First-principles data

| Compound | Space group | Method | Remark | Result | measured |
|---|---|---|---|---|---|
| HgZnAsO4 | C2/m | HSE06 | - | computed minimum direct energy gap 4.28 eV | - |
| FOTi | P4/mmm | r²SCAN+U | - | maximum local magnetic moment 0.62 μ_B; spontaneous magnetization 0.00 T; Fermi-level spin polarization magnitude 0.0 %; energetic preference for ferromagnetism over the lowest-lying alternative ordering -94 meV per magnetic atom | - |
| demicheleite-(Br) (BiBrS) | - | r²SCAN+D4 | without LO-TO splitting | maximum zone-center phonon frequency (no LO-TO splitting) 298 1/cm | highest zone-centre phonon 287 cm⁻¹ (at room temperature, by Raman spectroscopy, on crystals) |
| low quartz (O2Si) | - | r2SCAN | - | net magnetization 0.00 Bohr magnetons per atom | - |
| Br7ClSn4 | Pm | r²SCAN+rVV10 with independent particles and HSE06's gap, where absorption reaches 1 per μm | by direct transitions alone, 0.13 eV above the indirect gap | E(α = 1 μm⁻¹) 3.53 eV | - |
| Mg3P2 | P-3m1 | r2SCAN | - | largest principal effective mass of holes 1.63 m_0; splitting between the top two valence bands at the VBM 0.52 eV; minimum CB to CB+1 separation ΔE_min around the CBM 3.02 eV; smallest energy separation to the next band among states near the valence band maximum 0.42 eV; magnitude of the exchange splitting of the conduction band edge 0.00 eV; abs(E_v↑ − E_v↓) 0.00 eV | - |
| BaF6Pb | P1 | r²SCAN+rVV10 | - | pressure dependence of the mean index of refraction d⟨n⟩/dP 12.12 10⁻³ per GPa; highest photoelastic stress coefficient 11.6 per TPa; maximum acousto-optic figure of merit M_2 for longitudinal waves 10.35 10⁻¹⁵ s³/kg; maximum Brillouin figure of merit n⁷p²/(ρv) 107 10⁻⁹ m² s/kg | - |
| BiIPb2 | R-3m | r²SCAN+rVV10 | - | density 8.46 g cm⁻³; energy relative to the most stable decomposition products 15 meV atom⁻¹; atomisation energy per atom 2.79 eV per atom; total DOS at the Fermi energy 0.02 per eV per atom | - |